Computed values

| Crystal | Symmetry | System | lab value | Functional | Remark | Average volume per atom [A^3/atom] |
|---|---|---|---|---|---|---|
| AgGeSeS2 | #12 | +1.5% biaxial strain in the (001) plane | - | HSE06+D3(BJ) | - | 22.3 |
| Pt2Nb | #71 | - | volume = 15.60 Å³/atom (diffraction) | PET-OMat-S (machine-learned potential) | - | 16.2 |
| HgLi2Br2I2 | #1 | - | - | PET-OMat-S (machine-learned potential) | - | 34.9 |
| CdZn3Se4 | P-4m2 | - | - | PET-OMat-S+D3(BJ) (machine-learned potential) | - | 24.1 |
| delafossite AgAlO2 | R-3m | at 1.5 GPa | AgAlO2 (P63/mmc) at ambient pressure: volume = 11.09 Å³/atom (diffraction) | DFT (LDA) | - | 10.6 |
| Ga5P3As2 | #44 | - | - | DFT-PBEsol | - | 21.1 |
| AlGaZnTa | #119 | - | - | DFT-PBEsol | - | 15.2 |
| B2Ga4As3Sb3 | #156 | - | - | DFT-PBEsol | - | 22.4 |
| CdRuCaH6 | #8 | - | - | PET-OMAD-S+D3(BJ) (machine-learned potential) | - | 8.8 |
| RhIrMg4Ge2 | #187 | - | - | r²SCAN-L | - | 17.3 |
| GaLiSe2 | #122 | - | GaLiSe2 (Pna21): volume = 22.98 Å³/atom (diffraction) | hybrid DFT (HSE06) | - | 23.4 |
| TiWAl | Fmm2 | - | - | MACE-MPA-0 (machine-learned potential) | - | 16.0 |
| Zn3Pd | #194 | - | - | PET-MAD-S 1.6 (machine-learned potential) | - | 13.9 |
| SiGeC2 | #115 | - | - | SCAN+rVV10 | - | 11.0 |
| Au2CaSi2 | #139 | - | volume = 18.70 Å³/atom (diffraction) | hybrid DFT (HSE06) | - | 18.9 |
| AgNi3N | #221 | +3% biaxial strain in the (001) plane | - | PET-OMat-S (machine-learned potential) | - | 11.5 |
| CuS | #186 | +2.4% biaxial strain in the (0001) plane | unstrained CuS (P63/mmc): volume = 16.82 Å³/atom (55 K, diffraction) | DFT-PBEsol | - | 17.2 |
| Pt3MnO6 | #65 | - | - | HISS | not the ground state | 11.1 |
| Cd4Zn2SeS3Te2 | C2 | - | - | hybrid DFT (HSE06) | - | 27.0 |
| GaB2As2Sb | #156 | - | - | sX-LDA | - | 17.4 |
| zircon-type VYO4 | - | - | volume = 13.28 Å³/atom (diffraction) | DFT-PBEsol | - | 13.1 |
| TiRuAl2 | F-43m | +2.4% biaxial strain in the (001) plane | - | PET-MAD-S 1.6 (machine-learned potential) | - | 14.6 |
| YCoAl2 | Cmcm | - | - | SG4 | - | 17.2 |
| BaB2GeO6 | #148 | -0.75% uniaxial strain along [0001] | - | r²SCAN+D3(BJ) | - | 11.6 |